Calculated properties

At the r2SCAN level, chalcopyrite magnesium silicon phosphide (sheared by +0.75% between the [100] and [001] axes) shows a calculated direct band gap of 1.613 eV. Experiment gives unstrained MgSiP2 (chalcopyrite, I-42d) a band gap of 2.34 eV (UV-vis-NIR transmittance).

At the PET-MAD-S 1.6 (machine-learned potential) level, MgAgCl3 (P-31m) shows a C44 of 0.66 GPa and a Poisson's ratio (Voigt–Reuss–Hill average) of 0.373.

At the r2SCAN level, Sn2Pb3Se6 (C2) (in the Sn2Ge3Se6 lattice) shows an average nearest-neighbor distance of 2.797 Å and a mean bond length between the Pb site and its 6 nearest neighbours of 2.934 Å.

At the HSE12s level, Sc4Sb3Se (Pm-3m) shows a mean density of states in a window of roughly ±0.2 eV centred on EF of 0.238 states/eV per atom.

According to rev-vdW-DF2, TiGeO4 (I-4m2) (-1.2% (001) biaxial strain) (remark: doubtful) has a directional harmonic mean hole mass ⟨1/mh*⟩⁻¹ of 2.121 m_e.

According to rSCAN, Si6C3Sn2Ge (Fmm2) (remark: doubtful: it includes the strain energy of another functional's geometry) has an E_f of 0.38 eV per atom.

According to PBEsol, TiPtZn (Cmcm) has a ρ(300 K) of 52.3 μΩ cm.

At the r2SCAN+SOC level, PdPt5Ag2 (Immm) (uniaxial strain ∥ [001]: -0.8%) shows a mean density of states in a window of roughly ±0.2 eV centred on EF of 0.858 states/eV per atom.

At the r2SCAN level, ordered In0.2Ga0.2Al0.6P (Imm2) (+1% biaxial strain in (001), no Poisson relaxation) shows an average nearest-neighbor distance of 2.406 Å, a minimum first-shell distance around P of 2.386 Å and a longest P bond length in the first coordination shell of 2.537 Å.

According to HSE06, MgZnO2 (P4/nmm) (at 4 GPa) has a calculated energy band gap of 3.85 eV. When Mg0.5Zn0.5O (alloy) is measured, the band gap is 4.5 eV (film, metastable solid solution).

According to DD-RSH-CAM+SOC, ZrSe2Br2 (C2/m) has a calculated direct band gap of 2.539 eV.

According to HSE06, TiPt5 (Cmmm) has an E_f of -0.73 eV per atom.

According to PBEsol, Y3Sc3PtSi2 (P-62m) has a calculated density of 5.485 g/cm3, an average nearest-neighbor distance of 2.878 Å, an a of 7.392 Å, a lattice parameter c of 4.176 Å and a mean bond length between the Pt site and its 9 nearest neighbours of 2.863 Å.

According to r2SCAN, ZrMo2O8 (C2/c) (-0.8% uniaxial strain along [010]) (remark: without LO-TO splitting) has a highest Γ-point phonon frequency of 1024 cm⁻¹.

According to LDA, KNaO (P4/nmm) has an E_f of -1.46 eV per atom.

At the PBEsol level, Au2GeSSe2 (Cmc21) shows a lowest q = 0 optical phonon frequency ν_opt (minus sign if imaginary) of 26.87 cm⁻¹.

At the LDA level, ordered Mg0.2Zn0.8S0.8Se0.2 (R3m) (+2% (0001) biaxial strain) shows a calculated direct band gap of 1.656 eV.

At the PET-OMat-S+D3(BJ) (machine-learned potential) level, GaS (R-3m) (+1.12% shear strain between [1-100] and [0001]) shows an energy relative to the unstrained structure of 0.099 meV/atom and a shear stress τ of 0.117 GPa.

According to GW (G0W0@HSE06), Ba2CdB2O6 (C2/m) (uniaxial strain ∥ [010]: +1%) has a calculated direct band gap of 5.896 eV.

At the r2SCAN+rVV10 level, AlInGaBAs4 (Pm) shows a mean atomic volume of 21.4 Å3/atom.

According to HSE06, Sn3Se2I2 (C2/m) has a mean atomic volume of 36.8 Å3/atom.

At the HSE06+BSE level, AlB2N3 (P3m1) (at a pressure of 5 GPa) shows a refractive index n at 589 nm with electron-hole interaction of 2.208.

At the SevenNet-0 (machine-learned potential) level, ordered In0.5AlGa0.5O3 (Cm) shows a mean atomic volume of 11.2 Å3/atom.

At the GAM level, Ti3NbAl2Ru6 (C2/m) shows an E_f of -0.69 eV per atom.